DFT results

Ba$_3$Ti$_2$O$_7$ (Fmm2) (uniaxial strain ∥ [010]: -0.75%) was studied in DFT (r2SCAN), where its calculated minimum vertical band gap equals 2.993 eV.
SrIn2Se4 (I422) was studied in optB88-vdW, where its calculated minimum vertical band gap equals 1.617 eV.
Within DD-RSH-CAM, BeCd$_2$O$_3$ (Imm2) (-1.6% (001) biaxial strain) is found to have a calculated minimum vertical band gap of 2.911 eV.
Within DFT (PBEsol), BeZn5SSe5 (Pm) (at 1.5 GPa) is found to have a calculated minimum vertical band gap of 1.646 eV.
Mg$_2$CdZnO$_4$ (I$\bar{4}$2m) (+1.6% (001) biaxial strain) was studied in DFT (r2SCAN), where its calculated minimum vertical band gap equals 1.912 eV.
Within TM, 3C-aluminum nitride is found to have a calculated minimum vertical band gap of 4.254 eV. As measured, AlN (F-43m) has a smallest direct gap of 5.93 eV (film, spectroscopic ellipsometry).
Within DD-RSH-CAM, Al$_4$SnSiS$_2$ (I$\bar{4}$) is found to have a calculated minimum vertical band gap of 1.807 eV.
Within HSE06+D3, gallium monochloride (C2/m) is found to have a calculated minimum vertical band gap of 1.466 eV.
Within TASK, Lu$_2$CrO$_6$ (I$\bar{4}$2m) is found to have a calculated minimum vertical band gap of 2.991 eV.
Within DD-PBE0, 15R-silicon carbide (R3m) (-0.8% (11$\bar{2}$0) biaxial strain) is found to have a calculated minimum vertical band gap of 4.300 eV. When unstrained SiC (cubic, F-43m) is measured, the smallest direct gap is 6.0 eV (300 K).
Within hybrid DFT (HSE06), Cd$_3$MgS$_2$Te$_2$ (R3m) is found to have a calculated minimum vertical band gap of 0.996 eV and a m$_h$* (harmonic average over directions) of 0.335 mₑ.
Within SCAN, Al$_2$WO$_6$ (P$\bar{3}$1m) (pressure: 2.5 GPa) is found to have a calculated minimum vertical band gap of 3.269 eV.
Within PBEsol0, Cd$_2$HgS$_3$ (P6$_3$mc) is found to have a calculated minimum vertical band gap of 1.940 eV.
Within OFR2, MgZn2SeTe2 (Imm2) (on the lattice of CdZn2SeTe2) is found to have a calculated minimum vertical band gap of 1.671 eV.
TaInSeCl$_4$ (C2) was studied in DFT (r2SCAN), where its calculated minimum vertical band gap equals 2.009 eV.
Within CAM-B3LYP, CsIrS2 (R-3m) is found to have a calculated minimum vertical band gap of 5.448 eV.